Calculated properties

formula & space group & case & method & V/N [A^3/atom] & experiment \\
\hline
Mg2HfGa & P4/mmm & - & MACE-MPA-0 (machine-learned potential) & 19.5 & - \\
Hf4FeZn3 & P4/mmm & no spin & PBEsol & 16.6 & - \\
ordered Hg0.75Mg0.25S0.5Se0.5 & Cmm2 & - & PBEsol & 26.5 & - \\
PtSn & Pm-3m & - & MACE-MPA-0 (machine-learned potential) & 19.4 & PtSn (P63/mmc): volume = 19.81 Å³/atom (diffraction) \\